Simulation summary

According to PBE0@PBE, zinc-blende ZnSe (F-43m) (+2.25% biaxial strain in the (001) plane, other dimensions held) has a calculated smallest direct gap of 2.853 eV. In experiments on unstrained ZnSe (zincblende, F-43m), the band gap is 2.7 eV (298 K).

According to PBE+D3, rhombohedral InGaN2 (R-3m) (-1% (0001) biaxial strain) has a calculated smallest direct gap of 0.663 eV. Experiment gives In0.5Ga0.5N (alloy, wurtzite, P63mc) a band gap of 1.75 eV (film, 295 K, optical absorption).

According to mBJ, antifluorite Mg2Ge (Fm-3m) (at 3 GPa) has a calculated smallest direct gap of 1.994 eV. As measured, Mg2Ge (Fm-3m) at ambient pressure has a smallest direct gap of 1.64 eV.

According to vdW-DF-cx, orthorhombic boron nitride (BN) (Fmm2) (-0.5% (010) biaxial strain) has a calculated smallest direct gap of 4.440 eV. In experiments on BN (hexagonal (h-BN), P63/mmc), the smallest direct gap is 6.4 eV (film, 300 K, photocurrent spectroscopy).